Calculated properties

We ran r²SCAN on the calcium technetium carbide CaTc2C2 in Fddd, No. 70 and found that its E_f is -0.1 eV/atom.
When Gd7Lu2O3N7 in R3m is calculated with r²SCAN, the E_f is -2.3 eV/atom.
We ran r²SCAN on intermetallic Sc5Ga3 in P6_3/mcm, No. 193 and found that its E_f is -0.6 eV/atom. In the lab, it shows a formation enthalpy of -475.2 kJ/mol (powder, 298 K, direct synthesis calorimetry).
When Rb2MoTeF5 in P1, No. 1 is calculated with r²SCAN+U, the E_f is -2.6 eV/atom.
When Cs3Co2Fe2O8 in P2 is calculated with r²SCAN+U, the E_f is -1.5 eV/atom.
We ran r²SCAN on intermetallic YFeGa4 in Pmma, No. 51 and found that its E_f is -0.4 eV/atom.
We ran r²SCAN+rVV10 on the gold indium tin phosphide AuIn2SnP3 in P3m1, No. 156 and found that its E_f is -0.2 eV/atom.
We ran r²SCAN on LiTaO3 (lithium tantalate) in Pnna, No. 52 and found that its E_f is -2.9 eV/atom. As measured, LiTaO3 (rhombohedral, R3c) has a formation enthalpy of -1416 kJ/mol (powder, 298 K, oxide melt solution calorimetry with thermochemical cycle).
When Mn2FeMoO6 in P1 is calculated with r²SCAN+U, the E_f is -1.9 eV/atom.
When the thulium tungsten oxide Tm2WO6 in P4_2/mnm, No. 136 is calculated with PBE, the E_f is -3.0 eV/atom.
When K3Mo2Cl9 (potassium nonachlorodimolybdate(III)) in R3, No. 146 is calculated with PBE, the E_f is -1.4 eV/atom.
When the zirconium tantalum aluminum boride ZrTaAlB6 in P-6m2, No. 187 is calculated with r²SCAN, the E_f is -0.6 eV/atom.